DFT results

crystal  symmetry  case  functional  E_f [eV atom⁻¹]  measured
monoclinic AsBrNiZn  Pm  -  r2SCAN+rVV10  -0.52  -
triclinic Cs₄CuGaTe₄  P1̄  -  r2SCAN+rVV10  -0.94  -
Nb3In6Si  Cm  -  DFT (r2SCAN)  -0.17  -
rhombohedral Bi₂GeTe₄  R3̄m  -  vdW-DF3-opt2  -0.18  formation enthalpy -149.8 kJ/mol (powder, 298 K, EMF of concentration cells)
Sc7Nb2B6O6  P-3m1  -  DFT (r2SCAN)  -2.18  -
Th2NiC2  I4/mmm  -  DFT (r2SCAN)  -0.46  -
ZrPd4Pt  Cmmm  -  DFT (r2SCAN)  -0.67  -
rhombohedral GeLiTe₂  R3̄m  -  r2SCAN+rVV10  -0.41  -
orthorhombic Bi₂Ni₂S₅  Cmc2₁  -  r2SCAN+rVV10  -0.41  -
As  R-3m  -  r2SCAN+rVV10  0.01  As (yellow): formation enthalpy 15 kJ/mol (298 K)
TiRuO4  P-421m  -  DFT (r2SCAN)  -2.22  -
orthorhombic magnesium tellurite  Pbca  -  r2SCAN+rVV10  -1.94  -
Ru3O8  P21/c  -  DFT (r2SCAN)  -0.93  -
cubic CoV  Pm3̄m  -  DFT (r2SCAN)  -0.15  -
K8SrCaW4ReO20(AsO4)  P1  -  DFT (r2SCAN)  -2.36  -
orthorhombic AsSc₂Si  Cmcm  spin polarisation off  DFT (r2SCAN)  -1.20  -
monoclinic Fe₂S₂Se  Cc  -  r2SCAN+rVV10  -0.40  -
orthorhombic nickel chromate  Cmcm  -  r2SCAN+U  -1.56  -
CaCuNiTe3  P3  -  DFT (r2SCAN)  -0.67  -
monoclinic CuHfO₆Y₂  Pc  -  DFT (r2SCAN)  -3.21  -
monoclinic Sc₄Se₅  C2/m  -  r2SCAN+rVV10  -1.94  -
triclinic CrLi₂O₁₀Si₄  P1̄  -  r2SCAN+U+rVV10  -2.80  -
Sc4B  I4/mmm  -  DFT (r2SCAN)  -0.06  -
triclinic Ca₃O₄Ti  P1̄  -  r2SCAN+U  -3.08  -
rhombohedral AlO₃Rh  R3̄  spin polarisation off  r2SCAN+U  -2.10  -
orthorhombic AuSe₂  Pbca  spin polarisation off  optB86b-vdW  0.06  -
tetragonal Hf₃Pt₄Sb₄  I4̄2m  -  DFT (r2SCAN)  -0.97  -
K2O  P4/nmm  -  DFT (r2SCAN)  -1.10  K2O (Fm-3m): formation enthalpy -363.3 kJ/mol (298 K, Kubaschewski thermochemical tables)
trigonal GST-225  -  -  vdW-DF3-opt2  -0.09  formation enthalpy -96.16 kJ/mol (layered tetradymite-like, 298 K, silver-saturated, extrapolated from 455-505 K, EMF of galvanic cells)
monoclinic MoNSc₂  P2₁/m  -  DFT (r2SCAN)  -1.05  -
tetragonal cobalt arsenide  P4/nmm  -  r2SCAN+rVV10  0.00  CoAs (Pnma): formation enthalpy -56.9 kJ/mol, or -0.295 eV/atom
GdRuO4  P-1  -  DFT (r2SCAN)  -2.25  -